Q: What does revPBE give for MnCo3 intermetallic (space group R-3m) (-1% equibiaxial strain in (0001))?
A: The magnetic moment per atom is 2.0 μ_B/atom.
As measured, unstrained Co0.75Mn0.25 (alloy, Fm-3m) has a saturation moment per atom of 0.5 μB (magnetisation).

Q: What does MACE-MPA-0 (machine-learned potential) give for Ag2TaNbO6 (space group R3)?
A: The Hill-averaged shear modulus G_H is 39.19 GPa, the Young's modulus E in the Hill approximation is 106.3 GPa, the C11 is 202.1 GPa, the C12 is 103.3 GPa, the C13 is 82.73 GPa and the C33 is 176.9 GPa.

Task: estimate the r2SCAN+rVV10 result for TaGe2Sb (space group R3m) (under biaxial strain of +3% in the (0001) plane, other dimensions fixed).
Answer: D(E) averaged from about 0.2 eV below to about 0.2 eV above E_F 0.560 states/eV per atom, mean Fermi speed 3.450 10⁵ m/s, strain energy per atom 17.66 meV atom⁻¹ and average in-plane stress (tensile positive) 4.170 GPa

Task: estimate the LDA (VWN) result for boron nitride (BN) (space group Fmm2).
Answer: m_e* 0.47 m_0

Task: estimate the DFT-PBE result for Rb3Na2Br5 (rubidium sodium bromide) (space group I4/mmm) (+1.5% equibiaxial strain in (001)).
Answer: m_e* 0.39 m_0

Task: estimate the SevenNet-l3i5+D3(BJ) (machine-learned potential) result for 2H-tungsten(IV) sulfide (remark: without LO-TO splitting).
Answer: highest phonon wavenumber at q = 0 (without LO–TO splitting) 439 cm^-1
When it is measured, the highest zone-centre phonon is 438 cm⁻¹ (at 300 K, by infrared reflectance, on a pressed pellet).

Task: estimate the DFT-PBE result for BaCu intermetallic (space group P6_3/mmc) (+3.6% equibiaxial strain in (11-20)).
Answer: cell parameter a 4.599 Å, lattice constant c 17.25 Å, density ρ 4.336 g/cm3, mean nearest-neighbour distance 2.963 Å, distance from barium to the closest atom in its first coordination shell 3.333 Å and maximum first-shell Ba–neighbour separation r_max 3.420 Å
Measurements on unstrained BaCu (P63/mmc) find a = 4.499, c = 16.25 Å.

Task: estimate the vdW-DF2 result for In4BP3Sb2 (space group R3m).
Answer: D(E) averaged from about 0.2 eV below to about 0.2 eV above E_F 0.162 states/eV per atom

Task: estimate the HSE06@PBE result for Sr6N2BiAs (space group Fm-3m) (lattice fixed to that of Sr6N2BiSb).
Answer: theoretical band gap E_g 1.2 eV

Task: estimate the r2SCAN+rVV10 result for HfPtSe4 (hafnium platinum selenide) (space group C2/m) (under biaxial strain of +2% in the (100) plane, other dimensions fixed).
Answer: strain energy per atom 7.738 meV atom⁻¹ and average in-plane stress (tensile positive) 2.584 GPa

Task: estimate the DFT-PBEsol result for TaV2N3 (tantalum vanadium nitride) (space group P-6m2) (remark: doubtful).
Answer: D(E) averaged from about 0.2 eV below to about 0.2 eV above E_F 0.123 states/eV per atom

Task: estimate the PET-OMat-S (machine-learned potential) result for α-cristobalite-like carbon dioxide (at p = 4 GPa).
Answer: volume 8 Å³/atom
As measured, CO2 (Pa-3) at ambient pressure has a volume of 14.82 Å³/atom (150 K, diffraction).

Q: What does r2SCAN+D4 give for beta-indium(II) selenide (+0.8% equibiaxial strain in (0001))?
A: The strain energy per atom is 0.989 meV atom⁻¹ and the average in-plane stress (tensile positive) is 0.652 GPa.

Task: estimate the mBJ result for gamma-dinickel orthosilicate (ferromagnetic order).
Answer: max. atomic spin moment m_s 1.786 μ_B
In the lab, Ni2SiO4 (Pnma) shows an ordered moment of 2.08 μB (for Ni, 2 K, neutron powder diffraction).

Q: What does DFT-r2SCAN give for ZnGeAs2 (space group R3m)?
A: The D(E) averaged from about 0.2 eV below to about 0.2 eV above E_F is 0.138 states/eV per atom.

Q: What does PBE+D3(BJ) give for ReTiS3Se (space group P3m1)?
A: The cell parameter a is 3.297 Å, the lattice constant c is 11.77 Å, the density ρ is 6.134 g/cm3 and the mean nearest-neighbour distance is 2.422 Å.

Task: estimate the rSCAN result for GaAlSb2 (gallium aluminum antimonide) (space group P3m1).
Answer: theoretical band gap E_g 0.5 eV

Task: estimate the rigid-ion Morse (force field) result for BaSrZr2O6 (barium strontium zirconium oxide) (space group I-42m) (remark: without LO-TO splitting).
Answer: highest phonon wavenumber at q = 0 (without LO–TO splitting) 943 cm^-1

Q: What does DFT (LDA) give for WRe3Te8 (tungsten rhenium telluride) (space group Imm2)?
A: The D(E) averaged from about 0.4 eV below to about 0.4 eV above E_F is 0.544 states/eV per atom.

Q: What does DFT (LDA) give for B4N3Sb (space group P-6m2)?
A: The volume is 12 Å³/atom.

Task: estimate the PET-OMat-S (machine-learned potential) result for TaW2MoP4 (tantalum tungsten molybdenum phosphide) (space group Amm2).
Answer: wavenumber of the lowest-lying optical phonon at the Brillouin zone centre (negative if imaginary) 97.73 cm^-1

Task: estimate the DFT-r2SCAN result for Zr2GeSi3 (space group C2) (lattice fixed to that of Ti2GeSi3).
Answer: theoretical band gap E_g 0.0 eV

Q: What does DFT-PBE give for Hg2SSe (space group P3m1)?
A: The formation enthalpy is -0.2 eV atom⁻¹.

Q: What does DFT-r2SCAN give for a two-dimensional (2D) nanosheet of plumbous chloride (PbCl2)?
A: The theoretical band gap E_g is 3.5 eV.

Task: estimate the DFT-PBE result for SnZrGe2 (tin zirconium germanide) (space group P3m1).
Answer: formation enthalpy -0.1 eV atom⁻¹

Q: What does DFT-PBE give for MgRuO3 (magnesium ruthenium oxide) (space group R-3) (lattice fixed to that of MgFeO3)?
A: The D(E) averaged from about 0.2 eV below to about 0.2 eV above E_F is 0.778 states/eV per atom, the DOS spin polarization near E_F is 9.07 % and the max. atomic spin moment m_s is 0.319 μ_B.

Task: estimate the HSE06@PBE result for cubic lead(II) zirconate (Pm-3m starting model).
Answer: theoretical band gap E_g 3.5 eV

Task: estimate the PET-OMAD-S (machine-learned potential) result for TaNbN (tantalum niobium nitride) (space group P4/nmm).
Answer: volume 13 Å³/atom

Q: What does PBEsol+D3(BJ) give for Sb2SSeI2 (space group Pmn2_1) (-2% equibiaxial strain in (001))?
A: The m_e* is 0.26 m_0.

Task: estimate the PET-OMAD-S (machine-learned potential) result for Al6P5As (space group P3m1) (at 2 GPa).
Answer: volume 20 Å³/atom

Q: What does DFT-PBE give for ZnCd2SeTe2 (space group Imm2) (under +6.75% shear between [010] and [001])?
A: The m_e* is 0.06 m_0.

Q: What does PET-OMAD-S (machine-learned potential) give for Mg2ZnO3 (magnesium zinc oxide) (space group P-3m1) (uniaxial strain ∥ [0001]: +1%) (remark: without LO-TO splitting)?
A: The highest phonon wavenumber at q = 0 (without LO–TO splitting) is 602 cm^-1.